## ordered Hg0.2Cd0.8Te in R3m
r²SCAN+rVV10 results
electron effective mass m*: 0.06 m_0

## TiCoAgAl in I-4m2
HSE results
average volume per atom: 14 Å³/atom

## PdNi7Si8 in Cm
r²SCAN results
shortest bond length from Ni to its first coordination sphere: 2.248 angstrom
d_max from Ni to its first coordination shell: 2.722 angstrom

## Ni2B in P63/mmc
HSE results
N(E) within ~0.2 eV of EF: 0.381 states/eV per atom

## Nb5Se4 in I4/m
TM results
N(E) within ~0.2 eV of EF: 0.547 states/eV per atom

## β-acetonitrile (C2H3N) in Cmc2_1
HSE06+D3 results
b: 5.202 angstrom
length of lattice vector c: 7.740 angstrom
density: 1.129 g/cm^3
mean nearest-neighbour (NN) spacing: 1.112 angstrom
shortest bond length from N to its first coordination sphere: 1.155 angstrom
d_max from N to its first coordination shell: 1.155 angstrom
lab value: a = 6.187, b = 5.282, c = 7.887 Å (206 K, diffraction, on the paper's own axes)

## CoGaAl in P4_2/mmc
AM05 results
ΔHf: -0.4 eV per atom

## BaLuCuFeO5 in P4mm, uniaxial [110] strain of +1.5%
PBEsol+SOC results
remark: not the ground state
N(E) within ~0.2 eV of EF: 0.202 states/eV per atom
largest atomic spin magnetic moment: 3.633 μ_B
largest magnitude of the atomic orbital moment μL: 0.025 μ_B

## Hf3Te4 in C2/m, P = 4.5 GPa
r²SCAN results
cell parameter a: 14.74 angstrom
b: 3.813 angstrom
length of lattice vector c: 7.125 angstrom
density: 9.884 g/cm^3
mean nearest-neighbour (NN) spacing: 2.837 angstrom
mean first-shell distance ⟨R⟩ for the Hf site: 3.014 angstrom

## MoSe3 in P2_1/c
GGA-PBEsol results
density: 6.294 g/cm^3
mean nearest-neighbour (NN) spacing: 2.447 angstrom
cell parameter a: 8.626 angstrom
b: 8.936 angstrom
length of lattice vector c: 12.47 angstrom
lattice parameter β (conventional cell): 133.1 °

## LaFeSnN in P4/nmm, AFM, alternating (100) planes
r²SCAN results
N(E) within ~0.4 eV of EF: 0.464 states/eV per atom
largest atomic spin magnetic moment: 2.653 μ_B
energy difference E − E(FM start): 265.9 meV per Fe atom

## Y2NiGe3 in P6/mmm
PET-OMat-S (machine-learned potential) results
lowest optical phonon frequency at Γ (imaginary shown as negative): 62.51 cm^-1

## Y3CoAlS7 in P6_3
GGA-PBEsol results
ΔHf: -1.6 eV per atom

## GeSe2 in I-42d, biaxially strained by +2.4% in the (001) plane, cell otherwise fixed
TASK results
electron effective mass m*: 0.96 m_0

## IrPt12Ga3 in P4/mmm
SevenNet-0 (machine-learned potential) results
ΔHf: -0.3 eV per atom

## TaW8 in I4/mmm
MACE-MPA-0 (machine-learned potential) results
remark: without LO-TO splitting
highest phonon wavenumber at q = 0 (without LO–TO splitting): 197 cm^-1

## Cs2CdSnTeSe3 in P2_1
r²SCANh results
calculated electronic band gap: 2.6 eV

## PtCo3B2 in Fmm2
GGA-PBEsol results
magnetic moment per atom: 0.5 Bohr magnetons per atom

## PbMgSeTe in Pmn2_1
HSE results
calculated smallest valence-to-conduction band gap at the same k-point: 2.011 eV
mh* (harmonic average over directions): 0.394 m_0

## Cs2RbRhO6 in Fm-3m, -1% biaxial strain in the (001) plane
r²SCAN results
elastic strain energy: 1.394 meV/atom
avg. in-plane stress (+ = tension): -1.028 GPa

## Cu2CdIn2Se5 in Cm
PBE0 results
calculated electronic band gap: 1.2 eV

## ordered GeSe0.25Te0.75 in Pm
HSE results
calculated smallest valence-to-conduction band gap at the same k-point: 0.659 eV

## AuAlTi2O6 in P4/mmm
MACE-MPA-0 (machine-learned potential) results
average volume per atom: 11 Å³/atom

## Zn4AlGaO7 in P6_3/mmc, (0001)-plane biaxial strain: +3%
r²SCAN results
cell parameter a: 3.260 angstrom
length of lattice vector c: 32.27 angstrom
density: 5.258 g/cm^3
mean nearest-neighbour (NN) spacing: 1.968 angstrom
shortest bond length from Zn to its first coordination sphere: 1.970 angstrom
d_max from Zn to its first coordination shell: 1.987 angstrom